rock-salt calcium monosulfide, +1.5% biaxial strain in the (001) plane by PBE → volume 24.0 Å³ per atom; vs measured: unstrained CaS (Fm-3m): volume 23.03 Å³/atom (diffraction)
Al3PAs2 (P3m1), -1% biaxial strain in the (10-10) plane by PBEsol → volume 21.8 Å³ per atom